Simulation summary

Compound & Symmetry & System & Functional & Mean atomic volume [A^3/atom] & measured \\
\hline
La$_{2}$O$_{2}$Se & P$\bar{3}$m1 & - & SevenNet-l3i5 (machine-learned potential) & 20.9 & volume = 20.44 Å³/atom (diffraction) \\
TiPdGe & P4/nmm & - & DFT (r2SCAN) & 15.9 & TiPdGe (P-62m): volume = 15.52 Å³/atom (293 K, diffraction) \\
Co$_{4}$NiSi$_{10}$ & C2/m & - & DFT (PBE) & 12.9 & - \\
AuAlS$_{2}$ & P6$_{3}$/mmc & - & PBEsol+D3 & 18.7 & - \\
W$_{4}$AlN$_{5}$ & I4/m & under 3 GPa & PET-OMat-S (machine-learned potential) & 9.9 & - \\
MnFe$_{3}$Ni$_{4}$ & P2/m & (001) in-plane biaxial strain of -1.5% & MEAM (force field) & 11.3 & - \\
Ge$_{3}$C$_{5}$ & P$\bar{4}$3m & - & DFT (PBE) & 10.5 & - \\
TaSi$_{5}$C$_{5}$Sn & P3 & under uniaxial strain of -3% in the [11$\bar{2}$0] direction & PET-OMat-S (machine-learned potential) & 12.2 & - \\
TiCrCo$_{2}$Sb$_{2}$ & R3m & - & SevenNet-0 (machine-learned potential) & 17.1 & - \\
cubic perovskite RbCaF$_{3}$ & - & - & DFT (r2SCAN) & 17.7 & volume = 17.56 Å³/atom (diffraction) \\
Ba$_{3}$Zr$_{2}$Te$_{7}$ & I4/mmm & - & SevenNet-l3i5 (machine-learned potential) & 37.3 & - \\
ordered In$_{0.5}$Ga$_{0.5}$As & Amm2 & - & r2SCAN+rVV10 & 25.2 & - \\
Sb$_{2}$AsPF & C2/m & (001) in-plane biaxial strain of +2% & PBE+D3(BJ) & 22.2 & - \\
Ga5AlP6 & C222 & +1.2% biaxial strain in the (001) plane & PBEsol+D3(BJ) & 20.3 & - \\
ε-TaN & P$\bar{6}$2m & - & PET-OMat-S (machine-learned potential) & 11.6 & volume = 11.34 Å³/atom (diffraction) \\
KSc$_{2}$CuO$_{4}$ & C2/m & under 4 GPa & DFT (PBEsol) & 12.7 & - \\